Simulation summary

Formula	Symmetry	Method	Volume [Å³ per atom]	measured
Fe3 O4	Imma, No. 74	r2SCAN+U	11	Fe3 O4 (Fd-3m): volume = 10.56 Å³/atom (diffraction)
Ba4 Fe6 O13	I4̄3m, No. 217	r2SCAN+U	19	-
ZnSn2Sb2	C2/m	r2SCAN+rVV10	32	-
Br2 Cl2 Re1	Fdd2, No. 43	r2SCAN+rVV10	25	-